Computed values

Within MACE-MPA-0 (machine-learned potential), NdLa (R$\bar{3}$m, #166) ((0001)-plane biaxial strain: -1.5%) is found to have an E$_{strain}$ of 3.554 meV per atom and a mean biaxial stress (tension positive) of -1.074 GPa.

RuTaO4 (Cmmm) (at 5 GPa) was studied in DFT (PBE), where its density of states within about 0.2 eV of the Fermi energy equals 0.636 states/eV per atom, its spin polarization P close to the Fermi level equals -40.23 % and its maximum site-projected spin moment equals 0.481 μ_B.

Al$_6$NP$_2$As$_3$ (P3m1, #156) was studied in SCAN, where its calculated direct gap E$_g$,dir equals 0.545 eV.

Within DFT (PBEsol), TaTiC$_2$ (P4/mmm, #123) (uniaxially strained by +2.4% along [100]) is found to have a density of states within about 0.2 eV of the Fermi energy of 0.299 states/eV per atom, a mean Fermi speed of 6.914 10⁵ m/s, an E$_{strain}$ of 8.867 meV per atom and a uniaxial stress σ (positive in tension) of 11.53 GPa.

post-perovskite NaMgF$_3$ (input structure: Cmcm, No. 63) was studied in r2SCAN meta-GGA, where its volume per atom equals 10.9 Å3/atom. In the lab, NaMgF3 (Pnma) shows a volume of 11.21 Å³/atom (200 K, diffraction).

Within DFT (PBE), SrTiO$_3$ (Pm$\bar{3}$m, #221) (lattice parameters set to SrNbO$_3$ values) is found to have a Hill shear modulus of 83.10 GPa, a modulus of elasticity (Hill average) of 199.6 GPa, a single-crystal elastic constant C11 of 202.8 GPa, a single-crystal elastic constant C12 of 65.54 GPa and a single-crystal elastic constant C44 of 94.42 GPa. Experimentally, unstrained SrTiO3 (Pm-3m) has a Young's modulus of 285 GPa and a C44 of 123.6 GPa (single crystal, 293 K, ultrasonic). Experimentally, unstrained SrTiO3 (cubic perovskite, Pm-3m) has a C11 of 316 GPa. Experimentally, unstrained SrTiO3 (cubic, Pm-3m) has a C12 of 100.64 GPa (single crystal, 298 K). Experimentally, unstrained SrTiO3 (perovskite, cubic, Pm-3m) has a shear modulus of 116.78 GPa (298 K, Hill average of single-crystal constants, ultrasonic pulse).

Within HSE06@PBE, natroxalate (NaCO₂) (-1% [010] uniaxial strain) is found to have a calculated direct gap E$_g$,dir of 5.307 eV.

Within PET-OMAD-S (machine-learned potential), Cs$_2$Pb$_2$Cl$_3$Br$_3$ (P$\bar{4}$m2, #115) is found to have a volume per atom of 38.0 Å3/atom.

Within DFT (PBEsol), TiFeO3 (R3c) (remark: doubtful) is found to have a spin polarization P close to the Fermi level of -99.98 % and a maximum site-projected spin moment of 3.595 μ_B. Experimentally, TiFeO3 (R-3) has an ordered moment of 4 μB (for Fe, approximate, neutron diffraction).

Within DFT (PBEsol), CuBi (R$\bar{3}$m, #166) is found to have a calculated E$_g$ of 0.00 eV. As measured, CuBi (NiAs type, P63/mmc) has a band gap of 0 eV (a metal, no gap).

Within GFN1-xTB (tight binding), Ga$_5$AlP$_5$As (Cm, #8) is found to have a Hill shear modulus of 30.47 GPa, a modulus of elasticity (Hill average) of 77.36 GPa, a ν (Hill average) of 0.270, a hardness (Vickers, empirical estimate) of 4.601 GPa, a longitudinal sound velocity v$_l$ (polycrystalline) of 5.221 km s⁻¹ and a polycrystalline transverse sound velocity of 2.933 km s⁻¹.

Within DFT (PBE), PbHgSSe (Pmm2) (remark: doubtful: the gap is so narrow that the bands may be inverted) is found to have a m$_e$* of 0.25 m_e.